Calculated properties

crystal & symmetry & case & theory & result & experimental value \\
\hline
NaInS$_2$ (sodium indium sulfide) & R$\bar{3}$m & +2% biaxial strain parallel to (0001) & PBEsol & lattice constant a 3.876 Å; lattice constant c 19.62 Å; density 3.942 g/cm³; mean distance to the nearest neighbour 2.716 Å; shortest distance from In to its first shell of neighbours 2.656 Å; longest distance from In to its first shell of neighbours 2.656 Å & unstrained NaInS2 (R-3m): a = 3.803, c = 19.89 Å (powder, X-ray diffraction) \\
RhCo intermetallic & P$\bar{6}$m2 & +1% biaxial strain parallel to (0001) & PBE & lattice constant a 2.687 Å; lattice constant c 4.173 Å; density 10.30 g/cm³; mean distance to the nearest neighbour 2.600 Å; shortest distance from Rh to its first shell of neighbours 2.600 Å; longest distance from Rh to its first shell of neighbours 2.687 Å & - \\
AlB4N4P & R3m & - & PBE & lattice constant a 2.823 Å; lattice constant c 34.86 Å; density 3.255 g/cm³; mean distance to the nearest neighbour 1.634 Å & - \\
GeSb$_2$Te$_4$ & I$\bar{4}$m2 & - & r²SCAN & lattice constant a 6.079 Å; lattice constant c 12.04 Å; density 6.169 g/cm³; mean distance to the nearest neighbour 3.008 Å; shortest distance from Te to its first shell of neighbours 2.966 Å; longest distance from Te to its first shell of neighbours 3.055 Å & GeSb2Te4 (stable, layered, R-3m): density = 6.467 g/cm³ (calculated from lattice parameters) \\
TiNbO$_4$ (titanium niobium oxide) & Cmmm & - & PBEsol & lattice constant a 6.621 Å; lattice constant b 6.759 Å; lattice constant c 2.952 Å; density 5.148 g/cm³; mean distance to the nearest neighbour 1.980 Å; shortest distance from Nb to its first shell of neighbours 2.010 Å & - \\
Sc$_2$AlGaN$_4$ (scandium aluminum gallium nitride) & P3m1 & uniaxial [1$\bar{1}$00] strain of -3.6% & PBEsol & lattice constant a 3.262 Å; lattice constant c 31.53 Å; density 4.065 g/cm³; mean distance to the nearest neighbour 1.950 Å; shortest distance from Ga to its first shell of neighbours 1.948 Å; longest distance from Ga to its first shell of neighbours 1.999 Å & - \\
Mg$_2$Zn$_3$O$_5$ (magnesium zinc oxide) & Imm2 & -0.75% biaxial strain parallel to (001) & PBEsol & lattice constant a 3.219 Å; lattice constant b 16.05 Å; lattice constant c 4.568 Å; density 4.568 g/cm³; mean distance to the nearest neighbour 1.967 Å; shortest distance from Mg to its first shell of neighbours 1.962 Å & - \\
GaB$_3$N$_2$P$_2$ & Cm & - & rev-vdW-DF2 & lattice constant a 11.41 Å; lattice constant b 3.057 Å; lattice constant c 5.334 Å; density 3.872 g/cm³; mean distance to the nearest neighbour 1.756 Å; β of the conventional cell 117.7 ° & - \\
Ba$_2$NiNbO$_6$ (barium nickel niobium oxide) & Fm$\bar{3}$m & - & PBE+U & lattice constant a 8.190 Å & - \\
HfWO$_5$ (hafnium tungsten oxide) & Pmn2$_1$ & +1% biaxial strain parallel to (010) & PBEsol & lattice constant a 3.873 Å; lattice constant b 3.883 Å; lattice constant c 13.34 Å; density 7.320 g/cm³; mean distance to the nearest neighbour 1.898 Å; shortest distance from Hf to its first shell of neighbours 1.963 Å & - \\
WSeTe & P$\bar{6}$m2 & - & PBE+D3(BJ) & lattice constant a 3.385 Å; lattice constant c 13.28 Å; density 9.841 g/cm³; mean distance to the nearest neighbour 2.631 Å & - \\
cubic CeO$_2$ & - & - & PBE & lattice constant a 5.464 Å; density 7.009 g/cm³; mean distance to the nearest neighbour 2.366 Å; shortest distance from Ce to its first shell of neighbours 2.366 Å; longest distance from Ce to its first shell of neighbours 2.366 Å & a = 5.411 Å (cerianite), density = 7.13 g/cm³ (298 K) \\
Pb$_2$SnSe$_3$ (lead tin selenide) & Pmmm & - & PBEsol & lattice constant a 3.672 Å; lattice constant b 7.352 Å; lattice constant c 11.03 Å; density 8.587 g/cm³; mean distance to the nearest neighbour 3.159 Å; shortest distance from Pb to its first shell of neighbours 3.166 Å & - \\
YScIn$_2$N$_4$ (yttrium scandium indium nitride) & Fmmm & uniaxial [010] strain of +1.5% & PBE & lattice constant a 6.638 Å; lattice constant b 9.686 Å; lattice constant c 13.17 Å; density 6.584 g/cm³; mean distance to the nearest neighbour 2.323 Å; shortest distance from N to its first shell of neighbours 2.304 Å & - \\
Hf$_2$SSe$_3$ & P3m1 & - & PBE+D3(BJ) & lattice constant a 3.686 Å; lattice constant c 12.00 Å; density 7.360 g/cm³; mean distance to the nearest neighbour 2.623 Å; shortest distance from Se to its first shell of neighbours 2.660 Å; longest distance from Se to its first shell of neighbours 2.675 Å & - \\
Zr$_2$CS MAX phase & - & - & r²SCAN & lattice constant a 3.429 Å; lattice constant c 12.20 Å; density 6.059 g/cm³; mean distance to the nearest neighbour 2.418 Å & a = 3.4, c = 12.13 Å (MAX phase), density = 6.2 g/cm³ (theoretical density from lattice parameters) \\